{"formula": "SrMn2BiO6", "sg": "I4mm", "case": "-3.6% uniaxial strain along [100], other dimensions held", "xc": "DFT (PBEsol)", "density of states within about 0.2 eV of the Fermi energy [states/eV per atom]": 0.152, "spin polarization around the Fermi energy [%]": 53.61, "maximum local spin moment [μ_B]": 2.741, "strain energy [meV per atom]": 14.33, "uniaxial stress (tension positive) [GPa]": -11.69}
{"formula": "Pt3Pd3GeSi2", "sg": "P-62m", "xc": "PET-OMat-S (machine-learned potential)", "ΔEf [eV per atom]": -0.62}
{"formula": "zincblende SiGe", "sg": "F-43m", "case": "-2.25% biaxial strain in the (001) plane", "xc": "GFN1-xTB (tight binding)", "cell volume per atom [A^3/atom]": 22.6}
{"formula": "ZrSSe", "case": "two-dimensional structure", "xc": "hybrid DFT (HSE06)", "IP [eV]": 7.17}
{"formula": "LiPd2Sn", "sg": "Fm-3m", "xc": "SevenNet-l3i5 (machine-learned potential)", "cell volume per atom [A^3/atom]": 16.1, "observed": "volume 15.36 Å³/atom (diffraction)"}
{"formula": "PtPd", "sg": "R-3m", "xc": "DFT (PBE)", "basal-plane ρλ [10⁻¹⁶ Ω m²]": 4.183, "bulk resistivity × MFP, c direction [10⁻¹⁶ Ω m²]": 4.670}
{"formula": "ScAlIn2N4", "sg": "P2/m", "case": "+1% biaxial strain in the (001) plane", "xc": "DFT (PBE)", "strain energy [meV per atom]": 2.869, "average of the two in-plane principal stresses (tension taken as positive) [GPa]": 3.918}
{"formula": "HfMo3Te8", "sg": "Pm", "xc": "optB88-vdW", "remark": "doubtful: it includes the strain energy of another functional's geometry", "ΔEf [eV per atom]": -0.31}
{"formula": "BaSnNb2O6", "sg": "P4/mmm", "case": "at 10 GPa", "xc": "CHGNet 0.3.0 (machine-learned potential)", "cell volume per atom [A^3/atom]": 13.4}
{"formula": "Li2Fe2PAs", "sg": "P4mm", "case": "+3% biaxial strain in the (110) plane, other dimensions held", "xc": "DFT (PBE)", "density of states within about 0.2 eV of the Fermi energy [states/eV per atom]": 0.557}
{"formula": "Ag2CuSn", "sg": "Pmn21", "case": "-3.6% biaxial strain in the (001) plane", "xc": "PET-MAD-S 1.6 (machine-learned potential)", "cell volume per atom [A^3/atom]": 17.0}
{"formula": "Ti2Si3C5", "sg": "P3m1", "xc": "GLLB-SC", "electron band mass [m_0]": 0.81}
{"formula": "1T-HfSe2", "sg": "P-3m1", "case": "+3% biaxial strain in the (0001) plane, other dimensions held", "xc": "DFT-LDA", "remark": "without LO-TO splitting", "maximum zone-center phonon frequency (no LO-TO splitting) [cm^-1]": 205}
{"formula": "2H-Ge", "case": "-1% biaxial strain in the (0001) plane", "xc": "DFT (PBE)", "lowest zone-centre optic mode frequency (negative when imaginary) [cm^-1]": 51.15}
{"formula": "GaAl3N4", "sg": "P3m1", "case": "-0.8% uniaxial strain along [0001]", "xc": "PBE0", "calculated smallest valence-to-conduction band gap at the same k-point [eV]": 5.687, "observed": "Al0.75Ga0.25N (alloy, wurtzite, P63mc): band gap 5.25 eV (film, 300 K, deep-UV photoluminescence)"}
{"formula": "Ge2SiN4", "sg": "I-42d", "xc": "DFT (PBE)", "cell volume per atom [A^3/atom]": 11.0}